With GGA-PBEsol, we obtain for Cl4CsK2Tl in P2/m, no. 10 a cell volume per atom of 33.3 A^3/atom.
Calculations on GeSr2Zn3 in Pmm2, no. 25 with MS-B86bl yield a cell volume per atom of 25.7 A^3/atom.
With optB86b-vdW, we obtain for AsB4P2Sb in P-4m2, no. 115 a cell volume per atom of 13.7 A^3/atom.
With r²SCAN, we obtain for Al2Ge2MgSr in P-3m1, no. 164 a cell volume per atom of 21.6 A^3/atom.
Calculations on Mg2Pb3S5 in R-3m, no. 166 with OFR2 yield a cell volume per atom of 22.3 A^3/atom.
With GGA-PBEsol, we obtain for AlCs2H6Li in P-3m1, no. 164 a cell volume per atom of 15.5 A^3/atom.
Calculations on barium zinc tungstate in Fm-3m, no. 225 with r²SCAN yield a cell volume per atom of 13.4 A^3/atom. In the lab, it shows a volume of 13.37 Å³/atom (diffraction).
Calculations on Ga2In2SSe2Te in Cm, no. 8 with HSE06+D3(BJ) yield a cell volume per atom of 26.4 A^3/atom.
With EAM (force field), we obtain for Ag3Ni in Pmmm, no. 47 (remark: doubtful: it relaxed to a cell whose proportions differ from the given one's by over 8%) a cell volume per atom of 15.9 A^3/atom.
With rVV10, we obtain for AlScZr2 in P4/mmm, no. 123 a cell volume per atom of 21.1 A^3/atom.
Calculations on Ga2NSc4 in I4/mmm, no. 139 with HSE yield a cell volume per atom of 18.7 A^3/atom.
Calculations on Zn3PCl3 in Pm with BEEF-vdW yield a cell volume per atom of 25.4 A^3/atom.